Computed values

1. Al6CuMoRu (I4mm, tetragonal): PET-OMat-S (machine-learned potential) elastic constant C44 41.96 GPa
2. Zr2Ti2CN3 (R3m): PET-OMAD-S (machine-learned potential) elastic constant C44 176.6 GPa, Poisson's ratio (Hill average) 0.242, longitudinal speed of sound in a polycrystal 8.245 km/s, transverse speed of sound in a polycrystal 4.812 km/s, elastic Debye temperature 720.2 K
3. In3PAs2 (I-4m2): PET-OMAD-S (machine-learned potential) elastic constant C44 35.82 GPa, Poisson's ratio (Hill average) 0.294, Vickers hardness (empirical estimate) 4.027 GPa, longitudinal speed of sound in a polycrystal 4.143 km/s, transverse speed of sound in a polycrystal 2.237 km/s, elastic Debye temperature 246.9 K
4. NbTaC2 (R3m): PET-OMAD-S (machine-learned potential) elastic constant C44 55.56 GPa, Poisson's ratio (Hill average) 0.369, longitudinal speed of sound in a polycrystal 5.825 km/s, transverse speed of sound in a polycrystal 2.657 km/s, elastic Debye temperature 371.7 K
5. zirconium diselenide (ZrSe2) (P-3m1, trigonal): PBE+D3(BJ) elastic constant C44 15.34 GPa, Poisson's ratio (Hill average) 0.200
6. CuRhAl (P3m1): MACE-MPA-0 (machine-learned potential) elastic constant C44 53.25 GPa, Poisson's ratio (Hill average) 0.323, longitudinal speed of sound in a polycrystal 5.178 km/s, transverse speed of sound in a polycrystal 2.649 km/s, elastic Debye temperature 369.7 K
7. AuNiSnBi (P3m1): MACE-MPA-0 (machine-learned potential) elastic constant C44 34.57 GPa, Poisson's ratio (Hill average) 0.346, longitudinal speed of sound in a polycrystal 3.294 km/s, transverse speed of sound in a polycrystal 1.597 km/s, elastic Debye temperature 191.2 K
8. CdO6Si2Zn (R3, rhombohedral): MACE-MPA-0 (machine-learned potential) elastic constant C44 26.70 GPa, Poisson's ratio (Hill average) 0.278, longitudinal speed of sound in a polycrystal 5.905 km/s, transverse speed of sound in a polycrystal 3.276 km/s, elastic Debye temperature 492.7 K
9. C2VZr (P4/mmm, tetragonal): PET-OMat-S (machine-learned potential) elastic constant C44 152.0 GPa, Poisson's ratio (Hill average) 0.219, longitudinal speed of sound in a polycrystal 8.569 km/s, transverse speed of sound in a polycrystal 5.138 km/s, elastic Debye temperature 758.3 K
10. Fe2Pd (I4/mmm): MACE-MPA-0 (machine-learned potential) elastic constant C44 76.58 GPa, Poisson's ratio (Hill average) 0.343, longitudinal speed of sound in a polycrystal 4.846 km/s, transverse speed of sound in a polycrystal 2.372 km/s, elastic Debye temperature 333.6 K
11. SnCSi14 (P-42m): GFN1-xTB (tight binding) elastic constant C44 57.92 GPa, Poisson's ratio (Hill average) 0.286, Vickers hardness (empirical estimate) 7.095 GPa, longitudinal speed of sound in a polycrystal 7.743 km/s, transverse speed of sound in a polycrystal 4.237 km/s, elastic Debye temperature 511.7 K
12. GeMoS8Y2 (I-4m2, tetragonal): PET-OMat-S (machine-learned potential) elastic constant C44 22.34 GPa
13. HgSr (Pm-3m, cubic): PBE elastic constant C44 17.32 GPa, Poisson's ratio (Hill average) 0.269, longitudinal speed of sound in a polycrystal 2.547 km/s, transverse speed of sound in a polycrystal 1.433 km/s, elastic Debye temperature 148.8 K
14. CdPtS2 (P4/mmm, tetragonal): MACE-MPA-0 (machine-learned potential) elastic constant C44 19.29 GPa, Poisson's ratio (Hill average) 0.374, longitudinal speed of sound in a polycrystal 4.252 km/s, transverse speed of sound in a polycrystal 1.907 km/s, elastic Debye temperature 241.9 K
15. Au2NNa (P4/mmm, tetragonal): RPBE (remark: doubtful) elastic constant C44 7.43 GPa, Poisson's ratio (Hill average) 0.341
16. MnS2 (Fd-3m): PBE elastic constant C44 25.20 GPa, largest spin moment on one atom 2.756 μB [lab value: MnS2 (Pa-3): ordered moment 5 μB (for Mn, 4.2 K)]
17. CuPt-ordered Ga2AsSb (R3m): PBE elastic constant C44 29.68 GPa, Poisson's ratio (Hill average) 0.237, Vickers hardness (empirical estimate) 4.917 GPa, longitudinal speed of sound in a polycrystal 4.263 km/s, transverse speed of sound in a polycrystal 2.504 km/s, elastic Debye temperature 275.9 K
18. CrN3Nb2 (P-6m2, hexagonal): PET-OMat-S (machine-learned potential) elastic constant C44 111.8 GPa, Poisson's ratio (Hill average) 0.257, longitudinal speed of sound in a polycrystal 7.986 km/s, transverse speed of sound in a polycrystal 4.566 km/s, elastic Debye temperature 695.0 K
19. Au2SrSnO4 (P-3m1): MACE-MPA-0 (machine-learned potential) elastic constant C44 12.83 GPa
20. CsCl-type AgZn: PBE elastic constant C44 54.83 GPa, Poisson's ratio (Hill average) 0.386 [lab value: C44 54.8 GPa (ultrasonic pulse-echo data of Matsuo 1980)]
21. ordered Ba0.5Sr0.5H2 (P4/mmm, tetragonal): PET-MAD-S 1.6 (machine-learned potential) elastic constant C44 31.30 GPa, Poisson's ratio (Hill average) 0.148, longitudinal speed of sound in a polycrystal 4.490 km/s, transverse speed of sound in a polycrystal 2.887 km/s, elastic Debye temperature 356.2 K
22. CaGe2Y2 (P4/mbm, tetragonal): PET-OMat-S (machine-learned potential) elastic constant C44 46.25 GPa, Poisson's ratio (Hill average) 0.248, longitudinal speed of sound in a polycrystal 4.801 km/s, transverse speed of sound in a polycrystal 2.779 km/s, elastic Debye temperature 314.3 K
23. FH2Y (P4/mmm, tetragonal): PET-MAD-S 1.6 (machine-learned potential) elastic constant C44 7.75 GPa
24. AlMn6Sn (P-6m2, hexagonal): PET-OMat-S (machine-learned potential) (remark: not the ground state) elastic constant C44 51.84 GPa, Poisson's ratio (Hill average) 0.249, longitudinal speed of sound in a polycrystal 4.737 km/s, transverse speed of sound in a polycrystal 2.738 km/s, elastic Debye temperature 382.0 K
25. HI2Na3 (P4/mmm, tetragonal): PBE+D3(BJ) elastic constant C44 -3.33 GPa
26. In3P4Tl (P3m1, trigonal): SevenNet-0 (machine-learned potential) elastic constant C44 20.43 GPa
27. Al3Co (P4/mmm, tetragonal): MACE-MPA-0 (machine-learned potential) elastic constant C44 6.96 GPa, Poisson's ratio (Hill average) 0.384
28. MnPt3 (Pm-3m, cubic), on the lattice of MnNi3: PBE elastic constant C44 359.6 GPa, largest spin moment on one atom 3.156 μB, Drude plasma energy (mean over directions) 7.780 eV, resistivity times mean free path, ρλ (mean over directions) 5.547 10⁻¹⁶ Ω m², Poisson's ratio (Hill average) 0.352, longitudinal speed of sound in a polycrystal 6.958 km/s [lab value: unstrained MnPt3 (Cu3Au type, Pm-3m): ordered moment 3.64 μB (for Mn, ordered state)]
29. N5Ta3Zr2 (R-3m, rhombohedral): MACE-MPA-0 (machine-learned potential) elastic constant C44 103.9 GPa, Poisson's ratio (Hill average) 0.406, longitudinal speed of sound in a polycrystal 5.805 km/s, transverse speed of sound in a polycrystal 2.305 km/s, elastic Debye temperature 345.3 K
30. PbSi9 (R3m, rhombohedral): PET-OMat-S (machine-learned potential) elastic constant C44 39.85 GPa, Poisson's ratio (Hill average) 0.247, longitudinal speed of sound in a polycrystal 6.202 km/s, transverse speed of sound in a polycrystal 3.596 km/s, elastic Debye temperature 423.4 K
31. Al4As3Ga4Sb5 (P3m1, trigonal): PET-OMat-S (machine-learned potential) elastic constant C44 25.49 GPa, Poisson's ratio (Hill average) 0.248, Vickers hardness (empirical estimate) 4.579 GPa, longitudinal speed of sound in a polycrystal 4.443 km/s, transverse speed of sound in a polycrystal 2.572 km/s, elastic Debye temperature 281.1 K
32. BiGa3P2 (I-4m2, tetragonal): PET-OMAD-S (machine-learned potential) elastic constant C44 41.34 GPa, Poisson's ratio (Hill average) 0.290, longitudinal speed of sound in a polycrystal 4.238 km/s, transverse speed of sound in a polycrystal 2.304 km/s, elastic Debye temperature 267.5 K